Computed values

At the Boltzmann equation in r2SCAN+U level, CuK2O2 (space group Immm, #71) (temperature: 300) (remark: without scattering by spins) shows a mean lattice thermal conductivity at 300 K by the Boltzmann equation in r2SCAN+U of 4.99 W/(m K), a lattice thermal conductivity in r2SCAN+U at 300 K in the worst direction of 1.78 W/(m K) and a ratio of the lattice thermal conductivity in r2SCAN+U at 300 K in the best direction to that in the worst of 5.6.
According to r2SCAN meta-GGA, the (0001) facet of Mo3Ca2O8 (space group P6_3mc, #186) (remark: may be polar) has a surface energy of 1.08 J/m2.
At the r2SCAN meta-GGA level, NaCa2C6S2 (space group R3m) shows a net magnetic moment of 0.00 μB/atom.
At the phonons alone in r2SCAN, at 300 K level, Tc9Ni (space group Amm2) shows a mean free path of electrons at 300 K in r2SCAN of 1.9 nm.
According to r2SCAN meta-GGA, the (010) facet of Cd2Ge3TeS5 (space group Cc, #9) has an ionization energy of 5.76 eV.
According to HSE06 hybrid DFT, Re2WHfN6 (space group Amm2, #38) (temperature: 300) (remark: k-mesh untested) has a lattice thermal conductivity in its best direction at 300 K by the Boltzmann equation in HSE06 of 66.74 W/(m K), a mean lattice thermal conductivity with one isotope of each element at 300 K by the Boltzmann equation in HSE06 of 55.64 W/(m K), a lattice thermal conductivity along a at 300 K by the Boltzmann equation in HSE06 of 25.21 W/(m K), a lattice thermal conductivity along b at 300 K by the Boltzmann equation in HSE06 of 66.74 W/(m K) and a lattice thermal conductivity along c at 300 K by the Boltzmann equation in HSE06 of 66.00 W/(m K).
According to r2SCAN meta-GGA, Mg2SrP2 (space group P-3m1, #164) has a net magnetic moment of 0.00 μB/atom.
At the r2SCAN meta-GGA level, CsY6Bi2Te5 (space group P3m1) shows a shear modulus of 23 GPa and a Young's modulus of 60 GPa.
At the r2SCAN meta-GGA level, SrP3 (space group C2/m, #12) shows a net magnetic moment of 0.00 μB/atom.
At the r2SCAN meta-GGA level, Sc2CuN (space group P4/nmm) shows a shear modulus of 82 GPa and a Young's modulus of 204 GPa.
At the r2SCAN+rVV10 level, HfMg2N2 (space group P-3m1, #164) shows a density of 6.35 g/cm³, an energy above competing phases of 69 meV/atom, a cohesive energy of 5.31 eV/atom and a states at Fermi level of 0.16 per eV per atom.
At the r2SCAN meta-GGA level, Gd2Be3W2O12 (space group I41/acd) (remark: the magnetic order is undecided) shows a net magnetic moment of 0.00 μB/atom.
According to r2SCAN meta-GGA, K2MgTiSi2 (space group P-4m2) has a bulk modulus of 28 GPa.
According to HSE06, with r2SCAN's spin-orbit correction, La4Sn3GeO14 (space group R-3m) (wavelength: 193, thickness: 1200, diameter: 40, bias: 3, gap: HSE06, bands: semilocal) has a computed band gap in the photodiode of 4.29 eV.
At the r2SCAN+rVV10 level, TeSeO4 (space group Pmc2_1, #26) shows a shear modulus of 14 GPa and a Young's modulus of 36 GPa.
According to HSE06 hybrid DFT, ZnLiSi3N5 (space group P2_1, #4) has a computed least direct gap of 5.63 eV, a density of 3.82 g/cm³ and an energy above competing phases of 68 meV/atom.
According to r2SCAN+rVV10, the (100) facet of OF2 (oxygen difluoride) (space group Aea2, #41) has a surface energy of 0.08 J/m2.
At the r2SCAN+rVV10 level, the (21-30) facet of SnAu3KSi2Te6 (space group P312, #149) shows a surface energy of 0.33 J/m2.
At the r2SCAN's bands with HSE06's correction to the gap (with spin-orbit coupling) level, In2S3 (indium sulphide) (space group Fddd, #70) (temperature: 300, carriers: electrons, doping: 19) shows a computed band gap with spin-orbit coupling of 1.84 eV. In the lab, In2S3 (I41/amd) shows a band gap of 2.12 eV (powder, optical characterisation).
According to r2SCAN meta-GGA, the (10-11) facet of Be6Co2B (space group P-62m, #189) (remark: perhaps lowered by a distortion) has a surface energy of 1.95 J/m2.
According to r2SCAN meta-GGA, the (20-1) facet of AlCrB2O6 (space group C2/m, #12) has a surface energy of 1.18 J/m2.
According to r2SCAN meta-GGA, ZnNi6Fe (space group Fm-3m, #225) has a net magnetic moment of 0.83 μB/atom.
According to r2SCAN meta-GGA, Bi3InPt4Li (space group P-6m2, #187) has a formation energy of -0.38 eV/atom.
At the r2SCAN meta-GGA level, Hf3Sc2N4 (space group P-3m1, #164) shows a net magnetic moment of 0.00 μB/atom.